{"compound": "AsGaInN", "space_group": "P3m1", "system": "Oᵢ (q = 0) defect, 36-atom cell, from the pure elements", "method": "GGA-PBE", "ΔE_f [eV]": -0.55}
{"compound": "tungsten disulphide", "space_group": "P6₃/mmc", "system": "freestanding sheet, 4 layers", "method": "GGA-PBE", "electron effective mass m* [m_e]": 0.55}
{"compound": "MoS₄Ta", "space_group": "C2/m", "system": "freestanding sheet, 1 layer", "method": "rev-vdW-DF2", "WF [eV]": 6.15}
{"compound": "CrCsF₆KRb", "space_group": "F4̄3m", "method": "MACE-MPA-0 (machine-learned potential)", "bulk modulus [GPa]": 27}
{"compound": "Bi2Sb2Se3Te3", "space_group": "Pm", "method": "PBE+D3(BJ)", "cell parameter a [Å]": 7.272, "cell parameter along the b axis [Å]": 4.200, "lattice constant c [Å]": 10.00, "density ρ [g/cc]": 7.177, "mean NN distance [Å]": 2.942, "angle between the a and c axes of the conventional cell [deg]": 104.0}
{"compound": "CoFe", "space_group": "Cmme", "method": "GGA-PBE", "V/N [A^3/atom]": 11.4, "expt.": "CoFe (Pm-3m): volume = 11.66 Å³/atom (diffraction)"}
{"compound": "Ag₂BaSe₂", "space_group": "I4/mmm", "system": "Hᵢ (q = 0) defect, 25-atom cell", "method": "GGA-PBE", "maximum displacement of a host atom from its unrelaxed position [Å]": 0.287}
{"compound": "C₂NbTi", "space_group": "R3̄m", "method": "GGA-PBEsol", "cell parameter a [Å]": 3.095, "lattice constant c [Å]": 15.12, "density ρ [g/cc]": 6.542, "mean NN distance [Å]": 2.178, "shortest nearest-neighbor distance [Å]": 2.169}
{"compound": "FeCu", "space_group": "P4/mmm", "method": "GGA-PBEsol", "magnetic moment per atom [μ_B/atom]": 1.27, "expt.": "FeCu (alloy, Fm-3m): saturation moment per atom = 1.162 μB (0 K, saturation magnetization)"}
{"compound": "As₂Ga₇P₂Sb₃", "space_group": "P1", "method": "PET-OMAD-S (machine-learned potential)", "V/N [A^3/atom]": 24.1}
{"compound": "Al3GaSb2As2", "space_group": "Fmm2", "system": "Ge substituting for Ga, 1 in 4", "method": "GGA-PBE", "ΔE_sub [eV]": 1.01}
{"compound": "indium(I) iodide", "space_group": "Cmcm", "system": "(001) face, 11.7 Å film", "method": "LDA", "valence band maximum below the vacuum level [eV]": 5.57}
{"compound": "chromium sulfur bromide", "space_group": "Pmmn", "system": "freestanding sheet, 1 layer", "method": "MACE-MPA-0 (machine-learned potential)", "remark": "doubtful: it includes the strain energy of another functional's geometry", "ΔH_f [eV atom⁻¹]": -0.83}
{"compound": "rutile-type magnesium fluoride", "system": "V_F (q = 0) defect, 24-atom cell, F-rich", "method": "GGA-PBE", "ΔE_f [eV]": 6.79}
{"compound": "SeTeZn₂", "space_group": "Pmn2₁", "method": "Stillinger-Weber (force field)", "remark": "without LO-TO splitting", "highest phonon wavenumber at q = 0 (without LO–TO splitting) [cm^-1]": 320}
{"compound": "Hf₃S₅Se", "space_group": "Cm", "system": "freestanding sheet, 1 layer", "method": "PBE+D3(BJ)", "valence band maximum below the vacuum level [eV]": 6.06}
{"compound": "AgCo", "space_group": "P6̄m2", "system": "(112̄0) face, 6.7 Å film", "method": "MACE-MPA-0 (machine-learned potential)", "specific surface energy [J m-2]": 0.86}
{"compound": "WMoN2", "space_group": "P3m1", "system": "(11-20) surface, 4.3 Å film", "method": "LDA", "DOS within ~0.2 eV of E_F [states/eV per atom]": 0.494}
{"compound": "Fe₃Mn", "space_group": "P4/mmm", "system": "V_Fe (q = 0) defect (next to 4 Fe and 4 Mn), 32-atom cell", "method": "GGA-PBEsol", "mean radial shift ⟨Δr⟩ of the defect's first neighbours (negative if inward) [Å]": -0.061, "maximum displacement of a host atom from its unrelaxed position [Å]": 0.062}
{"compound": "LaMnCoGe", "space_group": "R3m", "method": "PET-OMat-S (machine-learned potential)", "V/N [A^3/atom]": 19.3}
{"compound": "AlGaO₃", "space_group": "R32", "system": "F_O defect (site 2 of 2), 16.7% F", "method": "GGA-PBE", "cell parameter a [Å]": 5.066, "lattice constant c [Å]": 13.73, "average bond length at the dopant site (4 nearest neighbors) [Å]": 2.310, "change in average atomic volume [%]": 9.991}
{"compound": "chromium(III) bromide", "system": "freestanding sheet", "method": "PBE+rVV10L+U", "valence band maximum below the vacuum level [eV]": 6.74}
{"compound": "SiGe", "space_group": "C2/c", "system": "(110) surface, 9.9 Å film, hydrogen-capped", "method": "HSE06@PBE", "conduction band minimum below the vacuum level [eV]": 3.16}
{"compound": "Mg₂SSe", "space_group": "R3̄m", "system": "(112̄0) face, 3.8 Å film", "method": "GGA-PBEsol", "valence band maximum below the vacuum level [eV]": 5.36}